| Formula | Space group | Case | Functional | Remark | Result | expt. |
|---|---|---|---|---|---|---|
| MgAu2O4 | I41/a | - | optPBE-vdW | - | electron band mass 3.78 m₀ | - |
| herzenbergite (SnS) | - | (001)-plane biaxial strain: +1.5% | DFT-r2SCAN | - | strain energy 1.245 meV per atom; mean in-plane stress σ_∥ (positive = tensile) 0.514 GPa | - |
| PbCd2SeTe2 | P3m1 | on the lattice of PbGe2SeTe2 | vdW-DF2 | - | calculated electronic band gap 0.00 eV | - |
| CdSbO2Cl | P21/m | - | DFT-r2SCAN | without LO-TO splitting | maximum zone-center phonon frequency (no LO-TO splitting) 615 cm⁻¹ | - |
| TaVAu6 | Cmmm | - | DFT-PBEsol | - | aggregate compressional wave velocity V_P 3.798 km s⁻¹; aggregate shear-wave velocity V_S 1.719 km s⁻¹; θ_D from the mean sound velocity 226.0 K | - |
| MgCd3Se2Te2 | Amm2 | - | DFT-r2SCAN | - | lowest zone-center optical phonon frequency (negative if imaginary) 32.46 cm⁻¹; average lattice thermal conductivity at room temperature 4.117 W/m·K; κ_l,avg (300 K, no isotope scattering) 4.190 W/m·K | - |
| Ca2PtAuN | P4/mmm | - | DFT-r2SCAN | - | phonon resistivity ρ_ph perpendicular to c at room temperature 32.31 uOhm cm; phonon-induced electrical resistivity in the c direction at room temperature 6.638 uOhm cm; λ_ep 0.262; electronic mean free path ℓ at room temperature 11.02 nm | - |
| Sn2Ge3S2Se3 | R3m | uniaxial strain ε = -1.5% along [0001] | HSEsol | - | calculated electronic band gap 0.35 eV | - |
| ordered Mg0.75Zn0.25S | R-3m | - | DFT-PBEsol | - | static ε_r 21.9 | - |
| TaVGa | Imma | (100)-plane biaxial strain: -1% | MACE-MPA-0 (machine-learned potential) | without LO-TO splitting | maximum zone-center phonon frequency (no LO-TO splitting) 318 cm⁻¹ | - |
| Li2NaTa3O9 | P-3m1 | - | MACE-MPA-0 (machine-learned potential) | - | heat of formation -2.77 eV atom⁻¹ | - |
| La3CuSnSe7 | P63 | [11-20] axis strained by -4.5%, remaining dimensions unchanged | r²SCAN+rVV10 | - | strain energy 17.36 meV per atom; uniaxial normal stress (compression negative) -4.832 GPa | - |
| AgCu8 | I4/mmm | - | MACE-MPA-0 (machine-learned potential) | - | heat of formation 0.04 eV atom⁻¹ | - |
| LiInRuH6 | P312 | - | DFT (LDA) | without LO-TO splitting | maximum zone-center phonon frequency (no LO-TO splitting) 1970 cm⁻¹ | - |
| HfZr4Se10 | P-3m1 | - | r²SCAN+rVV10 | - | atomic volume 25.5 Å3/atom | - |
| SrZnO2 | P3121 | - | HISS | - | calculated smallest direct gap 4.725 eV; hole effective mass m_h* harmonically averaged over directions 2.280 m₀; Hill shear modulus 36.57 GPa; Young's modulus (Voigt–Reuss–Hill average) 98.55 GPa; elastic constant C11 164.1 GPa; elastic constant C12 97.74 GPa | SrZnO2 (Pnma): band gap 3.95 eV (nanostructure, optical absorption edge) |
| AuAsO2 | P21/m | - | mTASK | - | calculated smallest direct gap 2.442 eV | - |
| LaOsSi3 | I4mm | - | DFT-HSE06 | - | calculated electronic band gap 0.00 eV | - |
| PdSiSO2 | Pmma | at 4 GPa | rVV10 | - | mean density of states in a window of roughly ±0.2 eV centred on E_F 0.097 states/eV per atom | - |
| RbInSe | Cmcm | uniaxial strain ε = +1% along [010] | r²SCANh | - | calculated electronic band gap 0.57 eV | - |
| BiGa2Al3As6 | P3m1 | on the lattice of InGa2Al3As6 | PET-OMat-S (machine-learned potential) | without LO-TO splitting | maximum zone-center phonon frequency (no LO-TO splitting) 360 cm⁻¹ | - |
| L21 HfCo2Ga | - | - | HSE12 | - | mean density of states in a window of roughly ±0.2 eV centred on E_F 0.314 states/eV per atom; spin polarization near the Fermi level -41.63 %; largest atomic spin magnetic moment 1.844 μ_B | - |
| La3LuN2Se2F2 | Cm | - | DFT-r2SCAN | - | mean electronic dielectric constant ε_∞ 5.528; mean long-wavelength refractive index 2.351 | - |
| SrLaIr | P3m1 | - | vdW-DF-C09 | doubtful | mean Fermi velocity ⟨v_F⟩ 3.332 10⁵ m/s | - |
| Ag3InSnBi | R3 | - | DFT-PBEsol | doubtful | mean density of states in a window of roughly ±0.2 eV centred on E_F 0.307 states/eV per atom | - |
| trigonal FeGa2S4 | - | - | DFT (LDA) | - | calculated smallest direct gap 0.948 eV | - |
| CsRbK2Zn2O4 | Amm2 | - | SevenNet-l3i5 (machine-learned potential) | - | bulk modulus K 23 GPa | - |
| InGaAlP3 | P3m1 | - | DFT-PBEsol | - | electron band mass 0.13 m₀ | - |
| AsVO4 | I41/amd | - | DFT-PBEsol | - | atomic volume 11.9 Å3/atom | - |
| Nb4InB2P | P-6m2 | - | optB88-vdW | - | mean density of states in a window of roughly ±0.2 eV centred on E_F 0.255 states/eV per atom | - |
| tetragonal Ru2Ge3 | - | P = 3 GPa | OFR2 | - | calculated electronic band gap 0.41 eV | Ru2Ge3 (tetragonal (high-temperature), P-4c2) at ambient pressure: band gap 0.34 eV (high-temperature phase, from resistivity, resistivity vs temperature) |
| Rh2CuAl | P4/mmm | - | DFT-PBEsol | - | bare c-axis plasma frequency ω_p,c 5.112 eV; direction-averaged ρλ 7.912 10⁻¹⁶ Ω m²; ρ_0λ within the basal plane 8.397 10⁻¹⁶ Ω m²; bulk resistivity × MFP, c direction 7.094 10⁻¹⁶ Ω m²; Poisson's ratio from the Hill-averaged bulk and shear moduli 0.321; aggregate compressional wave velocity V_P 5.910 km s⁻¹ | - |